DFT results

## RuW in P-6m2
DFT (PBEsol) results
lowest q = 0 optical phonon frequency ν_opt (minus sign if imaginary): 121.9 cm^-1

## HfSSe in P2/m, +0.5% uniaxial strain along [001]
PBE+D3(BJ) results
lowest q = 0 optical phonon frequency ν_opt (minus sign if imaginary): 57.66 cm^-1

## Se2W, freestanding sheet
DFT (PBE) results
lowest q = 0 optical phonon frequency ν_opt (minus sign if imaginary): 168.4 cm^-1

## PtTe2 in P-3m1, +1% uniaxial strain along [0001]
r²SCAN+D3(BJ) results
lowest q = 0 optical phonon frequency ν_opt (minus sign if imaginary): 106.6 cm^-1

## F6Pb2Sr in I4/mmm
DFT (PBE) results
lowest q = 0 optical phonon frequency ν_opt (minus sign if imaginary): -86.89 cm^-1
direction-averaged optical dielectric constant: 2.868
orientationally averaged refractive index in the long-wavelength limit: 1.693
signed birefringence (nε − nω): -0.048

## CHfN2Nb2 in I4mm
MACE-MPA-0 (machine-learned potential) results
lowest q = 0 optical phonon frequency ν_opt (minus sign if imaginary): 89.42 cm^-1

## cubic perovskite YAlO3 in Pm-3m
DFT (PBEsol) results
lowest q = 0 optical phonon frequency ν_opt (minus sign if imaginary): -80.08 cm^-1
direction-averaged optical dielectric constant: 4.682
orientationally averaged refractive index in the long-wavelength limit: 2.164
signed birefringence (nε − nω): 0.000
experiment: YAlO3 (Pnma): refractive index = 1.938 (at 589 nm), size of the birefringence = 0.017 (single crystal, at 589 nm); YAlO3 (orthorhombic distorted perovskite (Pbnm), Pnma): electronic permittivity = 3.625 (single crystal, along b, 300 K, spectroscopic ellipsometry)

## GaInS2 in P-3m1, +1.5% biaxial strain in the (0001) plane
PBE+D3(BJ) results
lowest q = 0 optical phonon frequency ν_opt (minus sign if imaginary): 19.20 cm^-1

## TiAl3 in Cmmm
EAM (force field) results
lowest q = 0 optical phonon frequency ν_opt (minus sign if imaginary): 78.73 cm^-1

## HfO4Zr in I-4m2, on the lattice of ZrTiO4
DFT (PBEsol) results
lowest q = 0 optical phonon frequency ν_opt (minus sign if imaginary): -36.31 cm^-1
direction-averaged optical dielectric constant: 4.331
orientationally averaged refractive index in the long-wavelength limit: 2.081
signed birefringence (nε − nω): -0.056

## AsGaInSb in R3m
DFT-LDA results
lowest q = 0 optical phonon frequency ν_opt (minus sign if imaginary): 43.06 cm^-1

## cubic BaF2, -3% biaxial strain in the (110) plane, other dimensions held
PW91 results
lowest q = 0 optical phonon frequency ν_opt (minus sign if imaginary): 194.1 cm^-1

## Mg2O4Si in P-3m1, +2% uniaxial strain along [0001]
DFT (PBEsol) results
lowest q = 0 optical phonon frequency ν_opt (minus sign if imaginary): 139.9 cm^-1

## V2Ni in Fm-3m, at 6 GPa
MEAM (force field) results
lowest q = 0 optical phonon frequency ν_opt (minus sign if imaginary): 229.3 cm^-1

## LiNbO3-type LiO3Ta, +1.2% biaxial strain in the (0001) plane
DFT (PBE) results
lowest q = 0 optical phonon frequency ν_opt (minus sign if imaginary): 130.5 cm^-1
direction-averaged optical dielectric constant: 5.071
orientationally averaged refractive index in the long-wavelength limit: 2.252
signed birefringence (nε − nω): 0.003
experiment: unstrained LiO3Ta (R3c): electronic permittivity = 4.73 (single crystal, at 500 nm, in the basal plane, square of index near 500 nm, not long-wavelength limit), refractive index = 2.18 (single crystal, at 633 nm, listed as n0), size of the birefringence = 0.006 (single crystal, at 589 nm)

## HfSe4Zr in P-4m2
DFT (PBEsol) results
lowest q = 0 optical phonon frequency ν_opt (minus sign if imaginary): -48.15 cm^-1